Calculated properties

| compound | space group | system | functional | volume [Å3/atom] | lab value |
|---|---|---|---|---|---|
| Li2CoGeO4 | P2/m, monoclinic | - | GGA-PBEsol | 8.8 | - |
| NaSnP | P63mc, hexagonal | - | PET-MAD-S 1.6 (machine-learned potential) | 25.2 | - |
| HfZr5N6 | C2/m, monoclinic | - | r²SCAN | 12.0 | - |
| ordered AlP0.5As0.5 | P3m1, trigonal | - | LDA | 21.1 | - |
| ordered In0.25Al0.75As | Pm, monoclinic | at p = 0.5 GPa | GGA-PBEsol | 23.9 | - |
| 21R-silicon carbide | R3m, rhombohedral | +0.75% uniaxial strain parallel to [0001] | Vashishta (force field) | 10.4 | unstrained SiC (P3m1): volume 10.34 Å³/atom (diffraction) |
| alpha-CsCl | Pm-3m | at 0.5 GPa | GGA-PBEsol | 32.9 | CsCl (Pm-3m) at ambient pressure: volume 35.04 Å³/atom (diffraction) |
| NaBiS2 | R-3m | - | vdW-DF-cx | 24.2 | - |
| Dy3FeGaS7 | P63, hexagonal | - | GGA-PBE | 20.1 | volume 20.30 Å³/atom (293 K, diffraction) |
| HfSi3C4 | P3m1, trigonal | - | GFN1-xTB (tight binding) | 12.5 | - |
| MgFe3C2 | P6/mmm, hexagonal | - | GGA-PBE | 9.8 | - |
| Li2TaOsO6 | R3 | +2.4% biaxial strain in the (0001) plane | GGA-PBE | 10.9 | - |